Computed values

hexagonal Ca1 Cu1 Sb1 (space group P63/mmc) was studied in hybrid DFT (HSE06), where its cell volume per atom equals 23.6 Å³/atom. In the lab, it shows a volume of 23.29 Å³/atom (diffraction).
cubic Cl23 Li16 Nd5 S4 (space group F-43m) was studied in r²SCAN+rVV10, where its cell volume per atom equals 22.2 Å³/atom.
Within r²SCAN+rVV10, orthorhombic Cl3 I1 Pt1 Rb2 (space group Amm2) is found to have a cell volume per atom of 33.5 Å³/atom.
Ba6CdSn3Nb2O18 (space group I4/m) was studied in DFT (r2SCAN), where its cell volume per atom equals 14.4 Å³/atom.
trigonal Bi1 Cs1 Pb1 S3 (space group P3m1) was studied in r²SCAN+rVV10, where its cell volume per atom equals 29.0 Å³/atom.
HfTe3 (space group C2/m) was studied in rev-vdW-DF2, where its cell volume per atom equals 28.7 Å³/atom.
rhombohedral Li3 Mg1 N3 Zr1 (space group R3m) was studied in DFT (r2SCAN), where its cell volume per atom equals 10.1 Å³/atom.
trigonal Be1 Ge1 Li4 Si2 (space group P3m1) was studied in DFT (r2SCAN), where its cell volume per atom equals 15.6 Å³/atom.
Pd2AgH2 (space group P-3m1) was studied in DFT (r2SCAN), where its cell volume per atom equals 10.9 Å³/atom.
Within DFT (r2SCAN), triclinic H6 La1 Os1 (space group P-1) is found to have a cell volume per atom of 9.7 Å³/atom.
Within DFT (PBEsol), RhIrO4 (space group P21/c) is found to have a cell volume per atom of 10.4 Å³/atom.
NaOH (space group R3m) was studied in DFT (r2SCAN), where its cell volume per atom equals 9.9 Å³/atom. Experiment gives NaOH (P21/m) a volume of 10.98 Å³/atom (diffraction).